Computed values

K4SnS4 (P-43m), +0.75% biaxial strain in the (001) plane by RPBE -> computed band gap 1.82 eV
YSc2InN4 (P2/m) by r2SCAN meta-GGA -> computed band gap 1.21 eV
ScBi2AlO6 (P-6m2) by GW (G0W0 from PBE) -> computed band gap 1.98 eV
ScNi6C2Te2 (Pm), +2.4% isotropic strain within the (100) plane by r2SCAN meta-GGA -> computed band gap 0.00 eV
SnGeO4 (Cmmm) by DFT (PBEsol) -> computed band gap 0.97 eV
SnSi3C4 (P-43m), +1% uniaxial strain along [111], other dimensions held by PBE0@PBE (remark: doubtful: the k-points may have missed a band edge, or a crossing of bands) -> computed band gap 3.11 eV
SnSi9 (I-4m2) by vdW-DF-cx -> computed band gap 0.26 eV
LiAg2 (Fd-3m), +2% (001) biaxial strain, out-of-plane dimension fixed by DFT (PBE) -> computed band gap 0.00 eV
CdZnGeO4 (Imma), +1.5% biaxial strain in the (010) plane, other dimensions held by r2SCAN0 -> computed band gap 3.47 eV
In3ClBr2 (P-6m2) by HSE06@PBE -> computed band gap 1.45 eV
Mg2STe (P6_3mc) by AM05 -> computed band gap 1.58 eV
Ga3AlAs4 (P3m1), at a pressure of 1 GPa by HSEsol -> computed band gap 1.23 eV [measured: Ga0.75Al0.25As (alloy, F-43m): band gap = 1.81 eV (film, 300 K, direct, reflectivity)]
zinc-blende CrSb (F-43m) by r2SCAN meta-GGA -> computed band gap 0.00 eV [measured: CrSb (P63/mmc): band gap = 0 eV (a metal, no gap)]
hexagonal barium zirconium selenide by r2SCAN meta-GGA -> computed band gap 0.00 eV
CdHgS2 (P-4m2) by HSE06@PBE -> computed band gap 1.19 eV
Sr2ZrSnO6 (I4/m) by PBE0 -> computed band gap 6.58 eV
vaesite (nickel disulphide), +2% isotropic strain within the (001) plane by r2SCAN meta-GGA -> computed band gap 0.00 eV [measured: unstrained NiS2 (pyrite, Pa-3): band gap = 0.3 eV]
NaCrO2 (C2/m) by HSE06 hybrid DFT -> computed band gap 4.54 eV
lead(II) selenite (PbSeO3) (P2_1/m), -1.6% isotropic strain within the (001) plane by rVV10 -> computed band gap 2.77 eV [measured: unstrained PbSeO3 (P21/m): band gap = 3.17 eV]
Sc2InGaSe6 (R3) by DFT (PBEsol) -> computed band gap 0.30 eV
PtSSe, nanosheet by GFN1-xTB (tight binding) -> computed band gap 1.24 eV
NbWTi2O8 (Cm) by DFT (PBE) -> computed band gap 0.00 eV
InTiAs2 (P3m1) by RPBE -> computed band gap 0.00 eV
Sc3InN4 (C2/m), C2/m order with 38% unlike pairs by PBE0 -> computed band gap 2.62 eV